First-principles data

At the PBEsol level, otavite (cadmium carbonate) (space group R-3c) (uniaxial ε_[0001] = +1.5%, ε_⊥ = 0) shows a calculated energy gap of 2.7 eV.
Experimentally, unstrained LaIn3 (AuCu3 type, Pm-3m) has a band gap of 0 eV (a metal, no gap). According to LDA, LaIn3 (space group Pm-3m) (+4.5% uniaxial deformation along [110]) has a calculated energy gap of 0.0 eV.
According to PBEsol, β-tin germanium (space group I41/amd) has a calculated energy gap of 0.0 eV.
Measurements on unstrained SiO2 (phase not stated) find a band gap of 9.0 eV (300 K). At the r²SCAN level, beta-cristobalite SiO2 (space group I-42d) (-3% biaxial strain in the (001) plane) shows a calculated energy gap of 6.7 eV.
At the HSE06 level, half-Heusler LiGaSi shows a calculated energy gap of 0.5 eV.
According to PBEsol, NaIn (space group Fd-3m) (+2.4% biaxial strain in the (001) plane) has a calculated energy gap of 0.0 eV.
At the GW (G0W0@PBEsol) level, antifluorite rubidium selenide shows a calculated energy gap of 3.4 eV.
According to HSE06, Al3NP2 (space group P3m1) (lattice fixed to that of Ga3NP2) has a calculated energy gap of 0.9 eV.
In the lab, unstrained NbAl3 (tI8 (Al3Ti type), I4/mmm) shows a band gap of 0 eV (a metal, no gap). At the PBEsol level, D022 niobium trialuminide (space group I4/mmm) (uniaxial ε_[110] = +2%, ε_⊥ = 0) shows a calculated energy gap of 0.0 eV.
As measured, unstrained Ga2PAs (alloy, F-43m) has a band gap of 2.0 eV (300 K). At the PBE0@PBE level, CuAu-ordered Ga2PAs (space group P-4m2) (+2.25% biaxial strain in the (001) plane, other dimensions held) shows a calculated energy gap of 2.1 eV.
When TaN (ε, hexagonal, P-62m) at ambient pressure is measured, the band gap is 0 eV (a metal, no gap). According to LDA, epsilon-tantalum nitride (space group P-62m) (at 6 GPa) has a calculated energy gap of 0.0 eV.
In experiments on SiC (3C, F-43m) at ambient pressure, the band gap is 2.23 eV. At the RPBE level, 3C-SiC (space group F-43m) (at 15 GPa) shows a calculated energy gap of 1.3 eV.
According to HSE03, ordered Sc0.5Ga0.5N (space group R-3m) (at 8 GPa) has a calculated energy gap of 2.4 eV.
According to GLLB-SC, ilmenite-type cadmium metagermanate (lattice fixed to that of CdTiO3) has a calculated energy gap of 3.1 eV.
At the rev-vdW-DF2 level, antiperovskite Ti3AlC shows a calculated energy gap of 0.0 eV.
At the LDA level, PbMgSe2 (space group R-3m) shows a calculated energy gap of 0.6 eV.